Calculations on Li₅Sn₂Ni₅O₁₂ (C2) with PBE+U yield a maximum local spin moment of 1.760 Bohr magnetons.
With PBEsol, we obtain for CuCrS₂ (R3m) (+2% biaxial strain in the (0001) plane) a maximum local spin moment of 2.845 Bohr magnetons, an E_strain of 5.867 meV atom⁻¹ and an average of the two in-plane principal stresses (tension taken as positive) of 3.100 GPa. Measurements on unstrained CuCrS2 (R3m) find an ordered moment of 2.37 μB (for Cr, by neutron diffraction).
With r²SCAN, we obtain for La2FeAlO6 (P4/mmm) (remark: doubtful) a maximum local spin moment of 2.335 Bohr magnetons.
With PBE, we obtain for ZnMn₂O₄ (Imma) (+1% biaxial strain in the (001) plane) a maximum local spin moment of 4.081 Bohr magnetons.
With PBE, we obtain for a 2D form of GeCrTe₃ a maximum local spin moment of 3.460 Bohr magnetons.
Calculations on BaFe₂HfO₆ (R3) (+2% biaxial strain in the (10-10) plane, other dimensions held) with PBE yield a maximum local spin moment of 3.758 Bohr magnetons, an E_strain of 6.138 meV atom⁻¹ and an average of the two in-plane principal stresses (tension taken as positive) of 3.661 GPa.
Calculations on Ag₂MnGeO₄ (Pc) with PBE+U yield a maximum local spin moment of 4.580 Bohr magnetons.
Calculations on MnS (Cmc2₁) with HSE06 yield a maximum local spin moment of 4.321 Bohr magnetons. As measured, MnS (α, Fm-3m) has an ordered moment of 5 μB (for Mn, low temperature, neutron diffraction).
With HSEsol, we obtain for KCu3VS4 (P-43m) a maximum local spin moment of 1.139 Bohr magnetons.
With PBEsol, we obtain for HfVO₄ (P4̄m2) a maximum local spin moment of 0.858 Bohr magnetons.
Calculations on ordered MnSe₀.₅Te₀.₅ (R3̄m) (+2.4% shear strain between [11-20] and [1-100]) with PBE yield a maximum local spin moment of 4.131 Bohr magnetons.